First-principles data

Within HISS, a slab model of the (10-10) surface of CaLa2Te3 (approximately 12 Å thick, {211} in cubic notation, with lutetium replacing the outermost lanthanum) (remark: doubtful: this k-mesh is coarse for a metal) is found to have a work function of 3.74 eV.

Within PBEsol+DMFT, a germanium substitutional on antimony (GeSb) in TiMn2Sb (space group Fm-3m) (1 out of 8) is found to have a largest lasting moment of a d shell in the paramagnet of 0.614 μB and a largest instantaneous moment of a d shell of 1.996 μB.

Within r2SCAN, a neutral Y-on-Mg antisite (site 2 of 2) in Mg6YTi (space group P4/mmm) (32-atom cell, from the pure elements) is found to have a defect formation energy of 0.27 eV.

Within HISS, a slab model of the (001) surface of MgAs2 (roughly 8 angstroms thick) is found to have a calculated smallest direct gap of 1.983 eV.

CeCuOS (space group P4/nmm) was studied in MACE-MPA-0 (machine-learned potential), where its volume equals 16.4 Å³/atom. Experiment gives CeCuOS (P4/nmm) a volume of 16.06 Å³/atom (diffraction).

Within HISS, As substituting for Co (site 2 of 2) in C14 TaCo2 (space group P63/mmc) (1 in 24) is found to have a density of states within about 0.4 eV of the Fermi level of 0.354 states/eV per atom, a spin polarisation near the Fermi level of 22.12 %, a net spin moment of the cell of 51.3 μB and a largest spin moment on one atom of 2.228 μB.

Ta12FeOsRu2 (space group Cm) was studied in r2SCAN, where its density equals 16.42 g/cm³, its mean distance to the nearest neighbour equals 2.759 Å, its lattice constant a equals 9.043 Å, its lattice constant b equals 6.459 Å, its lattice constant c equals 9.074 Å and its β of the conventional cell equals 90.01 °.

Within vdW-DF-cx, Mg6In2Ga (space group P-62m) (remark: doubtful) is found to have a density of states within about 0.4 eV of the Fermi level of 0.312 states/eV per atom.